First-principles data

Formula  Space group  Case  Functional  Remark  Result  observed
NaLi2Rh3O6  #12  -  PBEsol  -  energy of formation -1.23 eV/atom  -
C54-TiSi2 (100) surface  -  3.6 Å film  PBEsol  -  mean distance to the nearest neighbour 2.454 Å; distance between the film's outermost nuclei 2.220 Å; shortest distance between two atoms 2.440 Å  -
ZrNiSi2  #31  -  PBE  doubtful: it includes the strain energy of another functional's geometry  energy of formation -0.64 eV/atom  -
Al2AsSb  Pmm2  -  PET-OMat-S (machine-learned potential)  -  bulk modulus 56 GPa  -
HfTiS4  Pc  -  PBE  without LO-TO splitting  top optical phonon 395 cm-1  -
In3GaAl2As2Sb4  #5  -  MACE-MPA-0 (machine-learned potential)  -  volume 24.5 Å³/atom  -
1T-TiSe2  #164  neutral selenium interstitial (Se_i), 27-atom cell, Ti-rich  LDA  doubtful: it includes the strain energy of another functional's geometry  defect formation energy 3.94 eV  -
Mo3B2 (100) surface  #127  9.0 Å film  PBE  -  density of states within about 0.2 eV of the Fermi level 0.483 states/eV per atom  -
3R-MoSe2  R3m  sheet, 3 layers  HSE06@PBE  doubtful  electron affinity 3.75 eV  -
Rh2S3 (0001) surface  #167  5.3 Å film  HSEsol  doubtful: the step to a band edge, which was taken from another method's bands, may not hold here  ionization energy 5.61 eV  -
GeSiO4 (110) surface  #20  14.9 Å film  PBEsol  -  computed smallest direct gap 4.258 eV  -
HfSiO  #129  -  PBE  -  density of states within about 0.4 eV of the Fermi level 0.188 states/eV per atom  -
Sn3GeO8  #65  indium substitutional on tin (InSn) (site 2 of 2), 1 in 6  r2SCAN  doubtful: it includes the strain energy of another functional's geometry  substitution energy 2.41 eV  -
MnFeTi2O6  #146  neutral vacancy on the titanium sublattice (VTi) (site 2 of 2), 40-atom cell  PBEsol  not the ground state  mean outward shift of the defect site's first shell of neighbours 0.226 Å; largest shift of a host atom 0.295 Å  -
SnW2MoS8  P3m1  neutral S vacancy (site 6 of 8), 36-atom cell  r2SCAN  -  density of states within about 0.4 eV of the Fermi level 0.124 states/eV per atom  -
Li2Zn3Te4  P-43m  -  PBEsol  -  energy of formation -0.58 eV/atom  -
CaH4CdO4  -  neutral vacancy on the hydrogen sublattice (VH) (site 2 of 2) in a sheet, 20-atom cell  PBE  -  height between the outermost atoms 4.173 Å; mean outward shift of the defect site's first shell of neighbours 0.107 Å; largest shift of a host atom 0.165 Å  -
LaYO3  P3m1  Ca substituting for Y, 16.7% Ca  PBEsol  -  lattice constant a 3.793 Å; lattice constant c 5.904 Å; mean distance from the doped site to its 4 nearest neighbours 2.292 Å; change in volume per atom 0.583 %  -
Zn2PI  -  neutral vacancy on the zinc sublattice (VZn) (3-fold site) in a sheet, 36-atom cell  PBE  doubtful  work function 4.13 eV  -
Sr2Pb2ZrSnTi2O12  #107  -  MACE-MPA-0 (machine-learned potential)  -  highest zone-centre vibration of the computed cell 783.8 cm⁻¹  -
h-MgO  P63/mmc  -  LAK  doubtful: it includes the strain energy of another functional's geometry  energy of formation -2.99 eV/atom  MgO (cubic, Fm-3m): formation enthalpy = -601 kJ/mol
Rb2LiFeF6 (11-20) surface  #164  6.1 Å film  PBE  -  surface energy 0.18 J/m2  -
NiCu2Al  #10  gold substitutional on copper (AuCu) (next to 2 Al, 6 Cu and 4 Ni), under +3.6% of biaxial strain in the (010) plane (on the ordered crystal's own axes), 12.5% Au  PBEsol  -  lattice constant a 4.321 Å; lattice constant b 2.660 Å; lattice constant c 4.450 Å; mean distance from the doped site to its 12 nearest neighbours 2.646 Å; change in volume per atom 2.014 %  -
FePb2TaO6  Fm-3m  -  PBE  -  largest spin moment on one atom 4.017 μB  FePb2TaO6 (alloy, R3m): ordered moment = 3.08 μB (for Fe, 10 K, neutron powder diffraction)